{"formula": "monoclinic ordered Ge1.5Si1.5N4", "sg": "C2, monoclinic", "case": "(010) in-plane biaxial strain of -1.2%", "xc": "DFT-PBE", "unit-cell edge length a [Å]": 9.317, "length of lattice vector b [Å]": 6.771, "lattice parameter c [Å]": 6.541, "mass density [g/cc]": 4.668, "avg. NN distance r_NN [Å]": 1.766, "minimum distance from Ge to its nearest neighbors [Å]": 1.842}
{"formula": "orthorhombic LaAlO3 (lanthanum aluminate)", "sg": "Imma, orthorhombic", "xc": "DFT (LDA)", "remark": "doubtful: it includes the strain energy of another functional's geometry", "formation energy [eV per atom]": -3.73, "lab value": "LaAlO3 (perovskite, R-3c): formation enthalpy = -3.7345 eV/atom (298 K)"}
{"formula": "cubic GeSiO3", "sg": "Pm-3m, cubic", "xc": "DFT-PBEsol", "incompressibility [GPa]": 240}
{"formula": "Ge2SbAsTe5", "sg": "P3m1", "xc": "HSEsol", "remark": "doubtful: the step to a band edge, which was taken from another method's bands, may not hold here", "computed minimum direct band gap [eV]": 0.418}
{"formula": "tetragonal Ba2SnTiO6", "sg": "P4/mmm, tetragonal", "xc": "PBE0", "computed E_g [eV]": 4.03}
{"formula": "monoclinic IrPdGe2", "sg": "P21, monoclinic", "xc": "DFT (LDA)", "mean atomic volume [Å^3/atom]": 14.7}
{"formula": "rhombohedral MoHfCN", "sg": "R3m, rhombohedral", "xc": "DFT-PBEsol", "mean atomic volume [Å^3/atom]": 10.9}
{"formula": "orthorhombic Hf2ZrTaO8", "sg": "Amm2, orthorhombic", "xc": "DFT-PBEsol", "mass density [g/cc]": 9.676, "avg. NN distance r_NN [Å]": 2.055, "unit-cell edge length a [Å]": 3.565, "length of lattice vector b [Å]": 7.136, "lattice parameter c [Å]": 10.21, "average of the 4 shortest interatomic distances from the Ta site [Å]": 2.026}
{"formula": "delafossite copper indium oxide", "sg": "R-3m, rhombohedral", "case": "(0001) in-plane biaxial strain of +2.25%", "xc": "PET-OMAD-S (machine-learned potential)", "mean atomic volume [Å^3/atom]": 14.1, "lab value": "unstrained CuInO2 (R-3m): volume = 13.60 Å³/atom (diffraction)"}
{"formula": "rhombohedral ordered Ta0.8Nb0.2C", "sg": "R-3m, rhombohedral", "case": "(0001) in-plane biaxial strain of +2%", "xc": "DFT (LDA)", "electronic DOS in a window of about ±0.2 eV centered on the Fermi energy [states/eV per atom]": 0.358, "E_strained − E_unstrained [meV atom⁻¹]": 16.71, "average in-plane stress (σ_xx + σ_yy)/2 (tensile > 0) [GPa]": 12.28}
{"formula": "SiIn", "sg": "I-4m2", "case": "at 1.5 GPa", "xc": "DFT-PBEsol", "unit-cell edge length a [Å]": 5.285, "lattice parameter c [Å]": 2.893, "mass density [g/cc]": 5.873, "avg. NN distance r_NN [Å]": 2.740, "minimum distance from Si to its nearest neighbors [Å]": 2.740, "first-shell Si bond distance (max.) [Å]": 2.893}
{"formula": "monoclinic HfMo3N4", "sg": "C2/m, monoclinic", "case": "uniaxial strain ∥ [100]: +3.6%", "xc": "DFT (LDA)", "electronic DOS in a window of about ±0.2 eV centered on the Fermi energy [states/eV per atom]": 0.424}
{"formula": "tetragonal InCuO", "sg": "P4222, tetragonal", "xc": "WC", "remark": "doubtful: it includes the strain energy of another functional's geometry", "formation energy [eV per atom]": -0.39}
{"formula": "orthorhombic CdIn2Se4 (cadmium indium selenide)", "sg": "Ama2, orthorhombic", "xc": "DFT-PBE", "energy per atom referenced to the I-42m atomic arrangement [meV atom⁻¹]": 13.45}
{"formula": "monoclinic WAl4", "sg": "Cm, monoclinic", "case": "uniaxial strain ∥ [001]: +0.5%", "xc": "DFT-PBE", "electronic DOS in a window of about ±0.4 eV centered on the Fermi energy [states/eV per atom]": 0.279}
{"formula": "trigonal ZrTe2 (zirconium ditelluride)", "sg": "P-3m1, trigonal", "case": "(0001) in-plane biaxial strain of -0.75%", "xc": "DFT (LDA)", "lowest zone-center optical phonon frequency (negative if imaginary) [1/cm]": 103.8}